DFT results

| compound | space group | case | observed | theory | result |
|---|---|---|---|---|---|
| hexagonal Zr6Sr5BaO18 | P-6m2 | - | - | MACE-MPA-0 (machine-learned potential) | volume 15 Å³/atom |
| tetragonal V2HfTa3C6 | P4mm | - | - | OFR2 | density of states within about 0.4 eV of the Fermi level 0.461 states/eV per atom |
| LiZnP | F-43m | -1% biaxial strain in the (111) plane | unstrained LiZnP (F-43m): volume 16.08 Å³/atom (diffraction) | DFT-PBEsol | volume 15 Å³/atom |
| trigonal PbMg2S3 | P-3m1 | -1% biaxial strain in the (0001) plane | - | DFT-r2SCAN | volume 20 Å³/atom |
| tetragonal K2RbTeH | P4/mmm | - | - | DFT-PBEsol | elastic constant C13 5.12 GPa; elastic constant C33 36.85 GPa; elastic constant C44 9.11 GPa; Poisson's ratio (Hill average) 0.205; longitudinal speed of sound in a polycrystal 3.194 km/s; transverse speed of sound in a polycrystal 1.946 km/s |
| monoclinic InYSe3 | Cm | - | - | HSE06+D3(BJ) | volume 27 Å³/atom |
| Ba3SeO6 | R-3 | - | - | DFT-HSE06 | theoretical smallest direct gap 4.590 eV |
| Mg2SnGeAs4 | I-4 | - | - | DFT-HSE06 | theoretical smallest direct gap 1.375 eV |